{"compound": "orthorhombic indium(II) sulfide", "system": "indium-site tungsten (W_In), 1 of 16 replaced", "method": "r2SCAN meta-GGA", "remark": "doubtful: it relaxed to a cell whose proportions differ from the given one's by over 8%", "ΔE_sub [eV]": 2.7}
{"compound": "SrPS4", "space_group": "P-1, #2", "system": "(0 1 0) surface, 12.7 Å slab", "method": "HSE12", "ionization energy [eV]": 7.4}
{"compound": "Li4SeO5", "space_group": "C2/c, #15", "system": "(0 0 1) surface, 3.9 Å slab", "method": "HSE06 hybrid DFT", "E_surf [J m⁻²]": 0.7}
{"compound": "CoNi", "space_group": "R-3m, #166", "method": "N12", "average DOS within approximately ±0.2 eV of the Fermi level [states/eV per atom]": 1.190, "average band velocity magnitude at E_F [10⁵ m/s]": 2.817, "electron spin polarization in an energy window around E_F [%]": -74.62, "largest local spin magnetic moment μ_spin [μ_B]": 1.580, "observed": "CoNi (alloy, Fm-3m): ordered moment = 1.8 μB (for Co, neutron diffuse scattering)"}
{"compound": "CaYAgCu", "space_group": "F-43m, #216", "system": "neutral silver-on-calcium antisite defect (Ag_Ca), 32-site supercell, all Δμ = 0 relative to the elemental phases", "method": "PET-OMat-S (machine-learned potential)", "defect formation enthalpy ΔH_f [eV]": 0.8}
{"compound": "ZrPd2Cu", "space_group": "Pmmn, #59", "system": "(1 0 0) surface, 9.1 Å slab", "method": "rev-vdW-DF2", "average DOS within approximately ±0.2 eV of the Fermi level [states/eV per atom]": 0.548}
{"compound": "Au2Al2STe3", "space_group": "P1, #1", "method": "EV93", "electron effective mass [m_e]": 0.42}
{"compound": "FeCoHfSi2", "space_group": "I-4m2, #119", "system": "(1 0 0) surface, 7.5 Å slab", "method": "HSE06 hybrid DFT", "average DOS within approximately ±0.2 eV of the Fermi level [states/eV per atom]": 0.383}